At the HSE06 hybrid DFT level, ordered AlP0.2As0.4Sb0.4 [I-4m2, No. 119] (constrained to the Ga5PAs2Sb2 lattice) shows a theoretical smallest valence-to-conduction band gap at the same k-point of 1.522 eV and a directionally averaged hole effective mass (harmonic mean) of 0.248 m0.
According to DFT-LDA, ordered Hg0.5Zn0.5O [I4_1/amd, No. 141] has a theoretical band gap Eg of 0.00 eV.
According to M08-HX, Mg3Cd3S4Se2 [P3m1, No. 156] (ε_biax = +3% in the (0001) plane) has a theoretical smallest valence-to-conduction band gap at the same k-point of 4.565 eV.
At the GGA-PBEsol level, ordered ZnSn0.5Ge0.5As0.5Sb1.5 [P1, No. 1] (at p = 0.5 GPa) shows an average volume per atom of 27.8 Å³ per atom.
According to r2SCAN+D3(BJ), C10H8 [P2_1/c, No. 14] has a lattice constant b of 5.871 Å, a unit cell dimension c of 7.978 Å, a ρ of 1.291 g/cm^3, an average nearest-neighbor distance of 1.120 Å and a conventional unit-cell parameter β of 114.3 deg. In the lab, it shows b = 5.933 Å (5 K, diffraction, on the paper's own axes).
At the PET-MAD-S 1.6+D3(BJ) (machine-learned potential) level, AlGaNb2O8 [Cm] (-0.5% uniaxial strain along [001]) shows an E(ε) − E(0) of 0.220 meV per atom and a σ (uniaxial, tension positive) of -1.159 GPa.
According to EAM (force field), Co2TiCu2 [R-3m] (remark: without LO-TO splitting) has a highest optical phonon frequency at Γ of 310 1/cm.
According to BEEF-vdW, CoIr3Ge2 [P-6m2, No. 187] (constrained to the PtIr3Ge2 lattice) has a theoretical band gap Eg of 0.00 eV.
According to r2SCAN meta-GGA, Ba2GaFe3O8 [P3, No. 143] (remark: not the ground state) has a largest atomic spin magnetic moment of 3.838 μ_B.
According to GGA-PBEsol, Ir2Co2RhAl5 [C2/m, No. 12] has an average volume per atom of 12.7 Å³ per atom.
According to r2SCAN meta-GGA, Mn2Pd3Ni [C2/m] has a d_min(Mn–first shell) of 2.632 Å and a longest Mn–neighbour distance in the first coordination sphere of 3.001 Å.
At the DFT-LDA level, Ag2CuSnTe4 [Ama2, No. 40] shows a density of states within about 0.4 eV of the Fermi energy of 0.471 states/eV per atom.